Simulation summary

Ta4Pd (I4/mmm) was studied in DFT (PBEsol), where its volume equals 17.1 Å³/atom.
Within HSE06 hybrid DFT, ordered Mg0.4Zn0.6O (Imm2, No. 44) is found to have a volume of 11.9 Å³/atom.
Within BLYP, the lithium phosphide Li7P (Fm-3m, No. 225) is found to have a volume of 16.5 Å³/atom.
Within SevenNet-l3i5 (machine-learned potential), ThCr2Si2-type BaRu2As2 is found to have a volume of 21.9 Å³/atom.
Cd2Zn4S5Se (R3m) was studied in Stillinger-Weber (force field), where its volume equals 21.8 Å³/atom.
the potassium scandium chloride K3ScCl6 (R-3, No. 148) was studied in PET-OMat-S (machine-learned potential), where its volume equals 31.7 Å³/atom.
the silver zinc aluminum sulfide AgZn2AlS4 (I-42m, No. 121) was studied in r2SCAN meta-GGA, where its volume equals 20.4 Å³/atom.
δ-YH2 (Fm-3m) was studied in MACE-MPA-0 (machine-learned potential), where its volume equals 11.9 Å³/atom. As measured, YH2 (Fm-3m) has a volume of 11.71 Å³/atom (diffraction).
the scandium aluminum carbide ScAl3C3 (P63/mmc, No. 194) was studied in PET-MAD-S 1.6 (machine-learned potential), where its volume equals 11.6 Å³/atom. Experiment gives it a volume of 11.68 Å³/atom (diffraction).
Within rSCAN, the Nb-W-Mo compound NbW2Mo (F-43m, No. 216) is found to have a volume of 16.2 Å³/atom.
Rb2PoI6 (I4/m) was studied in DFT-LDA, where its volume equals 40.9 Å³/atom.
Within r²SCAN+SOC, the Y-Pd-Ag compound Y2PdAg (P4/mmm, No. 123) (+1% biaxial strain in the (110) plane) is found to have a volume of 22.8 Å³/atom.
Ga2AlP2As (I-4m2) was studied in DFT-LDA, where its volume equals 20.8 Å³/atom.
TiSb2 (titanium diantimonide) (I4/mmm, No. 139) was studied in MS1, where its volume equals 21.0 Å³/atom. Experimentally, TiSb2 (I4/mcm) has a volume of 21.51 Å³/atom (293 K, diffraction).
Ga2Al4P5As (P3m1) was studied in SevenNet-0 (machine-learned potential), where its volume equals 21.3 Å³/atom.
the calcium yttrium sulfide Ca2YS3 (P-3m1, No. 164) (-3% uniaxial strain along [0001]) was studied in PET-OMat-S (machine-learned potential), where its volume equals 22.1 Å³/atom.